First-principles data

Calculations on Co2Mo in Cmcm with MACE-MPA-0 (machine-learned potential) yield a volume of 12.1 Å³/atom.
Calculations on PdGeF6 in R-3m with MS0 (remark: doubtful: it relaxed to a cell whose proportions differ from the given one's by over 8%) yield a volume of 14.9 Å³/atom.
Calculations on Cd2Mg5Se7 in R3m with MACE-MPA-0+D3(BJ) (machine-learned potential) yield a volume of 26.9 Å³/atom.
Calculations on Cd2HgS2Se in Imm2 with SCAN+rVV10 yield a volume of 26.2 Å³/atom.
Calculations on VGaO4 in I-4 with hybrid DFT (HSE06) yield a volume of 20.8 Å³/atom.
Calculations on Mg2Cd2SeTe3 in P3m1 with r²SCAN+rVV10 yield a volume of 32.2 Å³/atom.
With r²SCAN-L, we obtain for KAg2SbSe4 in I-42m (+1% biaxial strain in the (100) plane) a volume of 29.2 Å³/atom.
With DFT (PBEsol), we obtain for Be4Mg2S3Se3 in P3m1 a volume of 18.2 Å³/atom.
With optPBE-vdW, we obtain for Tl2SBr5Cl in I4mm a volume of 30.7 Å³/atom.
Calculations on Zn4HgSTe4 in R3m (under uniaxial strain of +1% in the [1-100] direction) with Stillinger-Weber (force field) yield a volume of 27.4 Å³/atom.
With CHGNet 0.3.0 (machine-learned potential), we obtain for cubic perovskite CdCsCl3 a volume of 30.6 Å³/atom. Measurements on it find a volume of 28.12 Å³/atom (diffraction).
With vdW-DF-C09, we obtain for AsSeCl in P3m1 a volume of 23.2 Å³/atom.
With DFT (r2SCAN), we obtain for PtTa3Hf2 in R-3m a volume of 19.1 Å³/atom.
Calculations on GaCu2Ni3 in P2/m with BEEF-vdW yield a volume of 11.8 Å³/atom.
With PET-OMat-S (machine-learned potential), we obtain for MgCd4Se4Te in Imm2 a volume of 30.6 Å³/atom.
Calculations on AlAg in Pnma with r²SCAN-L yield a volume of 17.3 Å³/atom. Experiment gives AlAg (R-3m) a volume of 17.18 Å³/atom (diffraction).
Calculations on MoB2 in Pmmn with DFT (LDA) yield a volume of 9.2 Å³/atom. In experiments on MoB2 (P6/mmm), the volume is 8.14 Å³/atom (diffraction).
Calculations on γ-InSe in R3m (-3% uniaxial strain along [1-100]) with PBEsol+D3(BJ) yield a volume of 27.6 Å³/atom.
With r²SCAN+D3(BJ)-ATM, we obtain for Ag5MgSr in I-4m2 a volume of 20.3 Å³/atom.
With DFT (r2SCAN), we obtain for SnTi2PbO6 in Amm2 a volume of 13.4 Å³/atom.
With HSEsol, we obtain for InBa2O3F in P4/nmm a volume of 16.8 Å³/atom.
Calculations on InGeSbS in P3m1 with DFT (LDA) yield a volume of 26.1 Å³/atom.
Calculations on Cs3Br2Cl in Cmcm with PET-OMAD-S (machine-learned potential) yield a volume of 44.3 Å³/atom.
Calculations on Ga2Ca2SrAs4 in C2/m with hybrid DFT (HSE06) yield a volume of 26.8 Å³/atom.